DFT results

Q: What does HSE06 give for Li<sub>2</sub>BaP<sub>2</sub> (space group I4/mmm)?
A: The lattice parameter a is 4.424 Å, the length of lattice vector c is 10.07 Å, the mass density is 3.593 g/cm3 and the avg. NN distance r<sub>NN</sub> is 2.617 Å.

Q: What does r²SCAN give for moganite (SiO2) (space group C2/c)?
A: The lattice parameter a is 13.79 Å, the length of lattice vector b is 4.867 Å, the length of lattice vector c is 8.718 Å, the mass density is 2.627 g/cm3, the avg. NN distance r<sub>NN</sub> is 1.612 Å and the β (conventional cell) is 128.9 deg.
As measured, SiO2 (amorphous, fused quartz glass) has a density of 2.2 g/cm³ (293 K).

Task: estimate the r²SCAN result for FeSn2 (space group I4/mcm) (remark: not the ground state).
Answer: lattice parameter a 6.605 Å, length of lattice vector c 5.315 Å, mass density 8.400 g/cm3, avg. NN distance r<sub>NN</sub> 2.760 Å and mean bond length at the Fe site for 10-fold coordination 2.781 Å
Experiment gives it a = 6.53 Å (tI12).

Task: estimate the r²SCAN result for tetragonal lanthanum orthovanadate.
Answer: lattice parameter a 7.467 Å, length of lattice vector c 6.543 Å, mass density 4.621 g/cm3, avg. NN distance r<sub>NN</sub> 1.838 Å and mean bond length at the La site for 8-fold coordination 2.513 Å
Experiment gives it a = 7.458, c = 6.542 Å (X-ray diffraction).

Q: What does r²SCAN give for La<sub>2</sub>AlSi (space group Amm2)?
A: The lattice parameter a is 4.137 Å, the length of lattice vector b is 4.607 Å, the length of lattice vector c is 11.61 Å, the mass density is 4.997 g/cm3 and the avg. NN distance r<sub>NN</sub> is 2.897 Å.

Task: estimate the r²SCAN result for AuAlS2 (space group R-3m).
Answer: lattice parameter a 3.537 Å, length of lattice vector c 21.41 Å, mass density 6.187 g/cm3 and avg. NN distance r<sub>NN</sub> 2.325 Å

Task: estimate the r²SCAN result for ordered In<sub>0.5</sub>Ga<sub>0.5</sub>As (space group R3m).
Answer: lattice parameter a 4.163 Å, length of lattice vector c 40.96 Å, mass density 5.419 g/cm3 and avg. NN distance r<sub>NN</sub> 2.515 Å

Task: estimate the r²SCAN result for KO<sub>2</sub>Cl (space group Cmcm).
Answer: lattice parameter a 6.148 Å, length of lattice vector b 6.331 Å, length of lattice vector c 7.338 Å, mass density 2.478 g/cm3 and avg. NN distance r<sub>NN</sub> 1.881 Å
In experiments on it, a = 6.145, b = 6.38, c = 7.375 Å (293 K, diffraction, on the paper's own axes).

Q: What does r²SCAN give for TaNO (space group I41md)?
A: The lattice parameter a is 3.913 Å, the length of lattice vector c is 10.30 Å, the mass density is 8.880 g/cm3, the avg. NN distance r<sub>NN</sub> is 1.952 Å, the minimum first-shell coordination distance d<sub>min</sub> of O is 1.969 Å and the longest O–X distance (X = first-shell neighbor) is 1.969 Å.

Task: estimate the HSE06 result for ordered Sc<sub>0.5</sub>Al<sub>0.5</sub>N (space group P4/mmm) (at 1.5 GPa).
Answer: lattice parameter a 3.037 Å, length of lattice vector c 4.303 Å, mass density 4.181 g/cm3, avg. NN distance r<sub>NN</sub> 2.148 Å, minimum first-shell coordination distance d<sub>min</sub> of Sc 2.148 Å and longest Sc–X distance (X = first-shell neighbor) 2.152 Å

Q: What does r²SCAN give for Ti<sub>2</sub>TaRh (space group P4/mmm)?
A: The lattice parameter a is 3.096 Å, the length of lattice vector c is 6.675 Å, the mass density is 9.850 g/cm3 and the avg. NN distance r<sub>NN</sub> is 2.721 Å.

Q: What does r2SCAN+D3(BJ) give for vanadium(IV) selenide (space group R3m)?
A: The lattice parameter a is 3.330 Å, the length of lattice vector c is 19.02 Å, the mass density is 5.699 g/cm3, the avg. NN distance r<sub>NN</sub> is 2.487 Å, the minimum first-shell coordination distance d<sub>min</sub> of V is 2.486 Å and the longest V–X distance (X = first-shell neighbor) is 2.490 Å.